W3ReS2Se6 (#6), +1% equibiaxial strain in (001) | GFN1-xTB (tight binding) | volume: 18.5 Å³/atom
ordered MoSe0.75Te1.25 (#156) | rev-vdW-DF2 | volume: 23.5 Å³/atom
Al4SeS3 (P3m1) | PET-OMat-S+D3(BJ) (machine-learned potential) | volume: 22.2 Å³/atom
Cd2HgZn2S5 (#8) | Stillinger-Weber (force field) | volume: 22.8 Å³/atom
K2CO3 (#194) | DFT-PBEsol | volume: 16.3 Å³/atom [measured: K2CO3 (P21/c): volume = 15.66 Å³/atom (diffraction)]
AuAg2 (Fm-3m) | MACE-MPA-0 (machine-learned potential) | volume: 22.2 Å³/atom
CdI2-type SnSe2, +1% equibiaxial strain in (0001) | vdW-DF | volume: 30.7 Å³/atom [measured: unstrained SnSe2 (P-3m1): volume = 25.73 Å³/atom (diffraction)]
cubic ZrC | DFT (r2SCAN) | volume: 13.1 Å³/atom [measured: volume = 12.98 Å³/atom (298 K, diffraction)]
AlPO4 (#82) | SevenNet-l3i5+D3(BJ) (machine-learned potential) | volume: 15.2 Å³/atom [measured: volume = 12.94 Å³/atom (diffraction)]
Pd3Ni3GeSi2 (#174), -3% equibiaxial strain in (0001) | DFT-PBEsol | volume: 12.4 Å³/atom
Sr2CuWO6 (I4/m), -3% uniaxial strain along [100] | DFT-PBE | volume: 12.8 Å³/atom [measured: unstrained Sr2CuWO6 (I4/m): volume = 12.32 Å³/atom (diffraction)]
CsCl-type CoGa, -1.5% equibiaxial strain in (001) | DFT (r2SCAN) | volume: 11.4 Å³/atom [measured: unstrained CoGa (Pm-3m): volume = 11.98 Å³/atom (diffraction)]
Mg3CuS4 (#187) | DFT-PBEsol | volume: 19.9 Å³/atom
VSe2 (P-3m1) | DFT (LDA) (remark: not the ground state) | volume: 18.2 Å³/atom
Sr2NbAgO6 (#225) | MACE-MPA-0 (machine-learned potential) | volume: 14.1 Å³/atom
In2BPSb2 (#44) | DFT-PBE | volume: 26.7 Å³/atom
ordered LaAl1.5In0.5 (#25), +1% equibiaxial strain in (001) | PET-OMAD-S (machine-learned potential) | volume: 24.5 Å³/atom
ordered Cd0.5Zn0.5F2 (#65) | PBE+U | volume: 13.5 Å³/atom
TiSiO4 (#216) | r2SCAN+D3(BJ)-ATM | volume: 20.4 Å³/atom
spinel CdGa2O4 (#227) | PET-MAD-S 1.6 (machine-learned potential) | volume: 11.4 Å³/atom
Au4InAs (#216) | DFT-PBEsol | volume: 19.5 Å³/atom
Nb2CN (#74) | PET-OMat-S (machine-learned potential) | volume: 11.3 Å³/atom
ordered Mg0.5Zn0.5Se (#115), +0.5% equibiaxial strain in (100) | LAK | volume: 25.3 Å³/atom
8H-ZnS, +0.75% strain applied along the [0001] axis | DFT-PBE | volume: 20.2 Å³/atom [measured: unstrained ZnS (8-layer polytype, P63mc): volume = 19.71 Å³/atom (diffraction)]
Pb5CdTe6 (#12) | PW91 | volume: 34.2 Å³/atom
CaFeOS (#36), under 8 GPa pressure | MACE-MPA-0 (machine-learned potential) (remark: doubtful: it relaxed to a cell whose proportions differ from the given one's by over 8%) | volume: 16.4 Å³/atom [measured: CaFeOS (P63mc) at ambient pressure: volume = 17.29 Å³/atom (293 K, diffraction)]
AlVC2 (#156), -2% equibiaxial strain in (0001) | PET-OMAD-S (machine-learned potential) | volume: 10.1 Å³/atom
BaSb2O6 (P-31m) | PET-OMat-S (machine-learned potential) | volume: 16.4 Å³/atom [measured: volume = 15.59 Å³/atom (294 K, diffraction)]
cubic GeTe | DFT-PBE | volume: 27.6 Å³/atom [measured: volume = 27.27 Å³/atom (diffraction)]
AlVAs2Br2 (#119), +3% equibiaxial strain in (001) | DFT-PBEsol (remark: doubtful) | volume: 23.0 Å³/atom
ScZn3C2 (P6/mmm) | r2SCAN+rVV10 | volume: 12.0 Å³/atom
ordered W0.5Mo0.5Te2 (#51), -0.5% strain applied along the [001] axis | rVV10 | volume: 26.5 Å³/atom